DFT results

compound	symmetry	system	theory	remark	result	observed
VO(AsO4)	P4/n, tetragonal	-	r²SCAN+U, of the electrons alone, at long wavelengths	-	optical anisotropy Δn 0.276; refractive index 2.100	-
CuAuAs2Te2	Cc, monoclinic	temperature: 300	Boltzmann equation in r²SCAN+rVV10	-	isotropic average of the lattice thermal conductivity tensor at 300 K (Boltzmann transport, r2SCAN meta-GGA) 1.91 W m-1 K-1; 300 K lattice thermal conductivity (LTC) in the lowest-κ direction from r2SCAN Boltzmann transport calculations 1.08 W m-1 K-1; ratio of maximum to minimum directional lattice thermal conductivity at 300 K from the Boltzmann transport equation with the r2SCAN functional 2.36; ⟨Γ/ω⟩ (phonon BTE, r2SCAN, 300 K) 1.79 %; coherence fraction κC/(κP + κC) at 300 K from r2SCAN BTE calculations 4.11 %	-
K2Pt2Ge	Immm, orthorhombic	-	DFT (PBEsol)	-	room-temperature resistivity 25 uOhm cm	-
D03 TaW3	-	-	Eliashberg theory (on r²SCAN's linear response, with PBEsol's spin-orbit correction)	-	electronic heat capacity coefficient calculated with r2SCAN, after any correction for spin-orbit interaction 4.11 mJ/(mol K²); anisotropic Eliashberg Tc (r2SCAN, with any spin-orbit correction) 0.0 K; electron-phonon coupling constant λ 0.18; superconducting Tc within the isotropic approximation to Eliashberg theory 0.0 K; λep⟨(ħω)²⟩ in r²SCAN, including any correction for spin–orbit coupling 74 meV²; α²F-weighted log-average phonon energy from r2SCAN, including any correction for SOC 18.3 meV	-
Li3SnGe2	Cmmm	(130) surface	r²SCAN+rVV10	-	E_surf 0.8 J m-2	-
RhBi2	P-1	-	DFT (r2SCAN)	-	room-temperature resistivity 60 uOhm cm	-
V4NiB4	Immm, orthorhombic	(121) slab	DFT (r2SCAN)	-	E_surf 3.1 J m-2	-
Sm4TaN5	C2/m, monoclinic	(101) slab	DFT (r2SCAN)	-	E_surf 1.1 J m-2	-
mullite-type BiMn2O5	-	-	r²SCAN+U	-	incompressibility 145 GPa	bulk modulus = 138 GPa (synchrotron powder XRD in diamond anvil cell)
BaZrSb2O6	P-3m1, trigonal	-	r²SCANh, of the electrons alone, at long wavelengths	-	optical anisotropy Δn 0.093; refractive index 1.910	-
Pt3Cu2ZnH2	P4/mmm, tetragonal	-	DFT (PBEsol)	-	net magnetic moment μ 0.0 μB per atom	-
Ti2NbHgB4	P-6m2, hexagonal	(0001) slab	DFT (PBEsol)	-	E_surf 1.8 J m-2	-
Li6TaTe4I3	R3, rhombohedral	-	DFT (r2SCAN)	-	shear elastic modulus 6 GPa; Young's modulus E 17 GPa	-
CaLa3Te4	Pm-3m, cubic	-	r²SCAN+rVV10	-	net magnetic moment μ 0.0 μB per atom	-
In2TiSe5	C2/m	(100) surface	DFT (r2SCAN)	perhaps lowered by a distortion	E_surf 0.2 J m-2	-
Hf5Si3	I4/mcm	-	DFT (r2SCAN)	-	incompressibility 145 GPa	-